When defect chalcopyrite Ga2Se4Zn (I-4) is calculated with HSE06, the lattice constant a is 5.596 angstrom and the c-axis lattice parameter is 10.955 angstrom. As measured, it has a = 5.496, c = 10.99 Å (defect chalcopyrite, 298 K, structure assignment uncertain). When anti-NiAs-type CrH is calculated with revPBE+D3, the shear modulus (isotropic average) is 184 GPa, the polycrystalline Young's modulus E is 451 GPa, the isotropic Poisson's ratio is 0.226, the c11 is 487 GPa, the c12 is 178 GPa and the c13 is 152 GPa. We ran rev-vdW-DF2 on ferroselite (FeSe2) and found that its m_spin(Fe) is 0.00 Bohr magnetons. When CsCl-type AlRu is calculated with vdW-DF-cx, the shear modulus (isotropic average) is 112 GPa, the polycrystalline Young's modulus E is 288 GPa, the isotropic Poisson's ratio is 0.280, the c11 is 336 GPa, the c12 is 159 GPa and the c13 is 159 GPa. In the lab, AlRu (Pm-3m) shows a shear modulus of 106 GPa (polycrystal, experimental column of Table 8), a Young's modulus of 267 GPa (B2) and a Poisson's ratio of 0.28 (polycrystal, experimental column of Table 8). When rock-salt CaO (Fm-3m) is calculated with r2SCAN+D3, the c33 is 244 GPa, the c44 is 79.6 GPa and the c66 is 79.6 GPa. In the lab, CaO (Fm-3m) shows a C44 of 81 GPa (NaCl type, single crystal, 298 K). We ran r2SCAN+D3 on hexagonal InSc3 and found that its m_spin(Sc) is 0.46 Bohr magnetons. Measurements on InSc3 (P63/mmc) find an ordered moment of 0.066 μB (for Sc, magnetisation). When BrFeO5Te2 (P2_1/c) is calculated with LDA (remark: it relaxed far from the starting structure), the computed VBM–CBM gap is 0.5 eV. When chalcopyrite CuFeS2 is calculated with HSE06 (remark: the highest polar mode's), the TO phonon wavenumber at the Brillouin zone centre is 357 1/cm. When Bi7F11O5 (C2) is calculated with HSE06, corrected for spin-orbit coupling (remark: it relaxed far from the starting structure), the computed VBM–CBM gap is 4.7 eV. When it is measured, the band gap is 4.05 eV (UV-vis diffuse reflectance). We ran MS2 on Pt2Si (I4/mmm) and found that its lattice constant a is 3.926 angstrom and its c-axis lattice parameter is 5.916 angstrom. Experimentally, Pt2Si (I4/mmm) has a = 3.933, c = 5.91 Å. We ran r2SCAN on InNaSe2 (R-3m) and found that its volume is 24 Å^3/atom. As measured, it has a volume of 23.79 Å³/atom (diffraction). We ran PBE+D3 on PdCrO2 (R-3m) and found that its ΔHf is -1.4 eV atom⁻¹.